First-principles data

According to PET-OMat-S (machine-learned potential), ordered Ge0.5Sn0.5C (space group R3m) has a mean atomic volume of 15 Å3/atom.
According to PBE+D3(BJ), Cl substituting for S (next to 3 W) in WMoS4 (space group P-6m2) (1 in 16) has a lattice parameter a of 3.145 angstrom, a length of lattice vector c of 12.10 angstrom, a mean distance between the dopant and its 3 nearest neighbours of 2.509 angstrom and a per-atom volume change ΔV/V_0 of -0.373 %.
According to DFT-r2SCAN, the TiPdGe(10-10) surface (space group P-62m) (film thickness 18.9 Å) has a WF of 4.4 eV.
At the DFT-PBEsol level, a nanosheet of ordered AlSe0.5S0.5 shows a calculated VBM–CBM gap of 2.0 eV.
According to DFT-r2SCAN, the (010) surface of WNb (space group Cmmm) (4.6 Å film) has a WF of 4.6 eV.
According to AM05, the (10-10) surface of AlCu (space group R-3m) (6.3 Å film) (remark: doubtful: it includes the strain energy of another functional's geometry) has a surface energy per unit area of 1.4 J/m2.
According to PET-OMat-S (machine-learned potential), TiMo6 (space group C2/m) (remark: without LO-TO splitting) has a highest-frequency Γ mode without LO–TO splitting of 259 1/cm.
At the DFT-PBE level, the In2AlAs2Sb(100) surface (space group Imm2) (film thickness 4.4 Å) shows a surface energy per unit area of 0.4 J/m2.
At the DFT (LDA) level, the CoNiGeSi(010) surface (space group Pmc2_1) (film thickness 11.6 Å) shows a density of states N(E) averaged over approximately E_F ± 0.2 eV of 0.366 states/eV per atom.
According to DFT-PBEsol, the α-zirconium monosilicide(100) surface (film thickness 6.9 Å) has a mean nearest-neighbour (NN) spacing of 2.546 angstrom, a separation of the film's two opposite outermost atomic planes of 5.365 angstrom and a minimum atomic pair distance r_min of 2.422 angstrom.
According to PBE+D3(BJ), a C_Ga center (site 2 of 4) in ordered GaSe0.25S0.75 (space group P3m1) (1/16 substitution) (remark: doubtful: the moment doesn't fit the electron count, so bands are partly filled on this k-mesh) has a calculated energy gap between occupied and unoccupied states of 0.000 eV.
At the DFT (LDA) level, a nanosheet of HfNbS4 (with +1% equibiaxial strain applied in the sheet plane) shows a WF of 5.6 eV.
At the DFT-PBEsol level, β-diniobium nitride (remark: doubtful: it includes the strain energy of another functional's geometry) shows an enthalpy of formation of -1.1 eV/atom. When Nb2N (P-31m) is measured, the formation enthalpy is -255.6 kJ/mol (298.15 K, combustion bomb calorimetry).
At the DFT-PBE level, the (11-20) surface of CaAl2PbSi (space group P3m1) (4.3 Å film) shows an electron affinity χ of 3.5 eV.
At the DFT (LDA) level, the B20 chromium monosilicide(001) surface (film thickness 4.5 Å) (remark: doubtful) shows a density of states N(E) averaged over approximately E_F ± 0.2 eV of 0.581 states/eV per atom.
According to RPBE, the FeCu(110) surface (space group P4/mmm) (film thickness 7.0 Å) has a WF of 4.3 eV.
According to MACE-MPA-0 (machine-learned potential), an As_Sb[0] center in In2GaSbAs2 (space group P3m1) (24-atom simulation cell, with respect to the elemental phases) has a defect formation enthalpy ΔH_f of -0.2 eV.
According to PET-OMat-S+D3(BJ) (machine-learned potential), a V_P[0] center (site 3 of 5) in Ga3Al3P5As (space group P3m1) (36-atom simulation cell, with respect to the elemental phases) has a defect formation enthalpy ΔH_f of 3.8 eV.
At the optB86b-vdW level, the CoNiSi2(001) surface (space group P2_1) (film thickness 4.5 Å) shows a WF of 4.9 eV.
At the LAK level, an Al_Sb[0] center in ordered AlP0.5Sb0.5 (space group R3m) (28-atom simulation cell, with respect to the elemental phases) (remark: doubtful: it includes the strain energy of another functional's geometry) shows a defect formation enthalpy ΔH_f of 2.3 eV.
According to WC, the (110) surface of CeS (space group Fm-3m) (7.9 Å film) (remark: doubtful: it includes the strain energy of another functional's geometry) has a surface energy per unit area of 1.4 J/m2.
According to DFT-PBEsol, CoNi2Al3 (space group P-3m1) has a mean atomic volume of 12 Å3/atom.
According to DFT-PBE, a neutral Ga-on-Al antisite (4-fold site) in InGaAl2O6 (space group Cm) (30-atom cell) has a calculated width of the largest electronic gap close to E_F of 2.460 eV and a calculated energy gap between occupied and unoccupied states of 2.460 eV.
At the PET-OMat-S (machine-learned potential) level, orthorhombic stannous fluoride shows a mean atomic volume of 19 Å3/atom. Experimentally, it has a volume of 18.11 Å³/atom (diffraction).